formula & symmetry & functional & V/N [Å³/atom] & observed \\
\hline
Fe8Ir & R-3 & DFT-r2SCAN & 12.1 & - \\
calcium lead selenide (Ca3PbSe4) & #47 & DFT-HSE06 & 27.2 & - \\
copper cadmium gallium sulfide (CuCdGaS3) & #20 & DFT-r2SCAN & 20.7 & - \\
zirconium nickel phosphide (Zr2Ni12P7) & #174 & DFT-r2SCAN & 11.8 & volume = 11.93 Å³/atom (diffraction) \\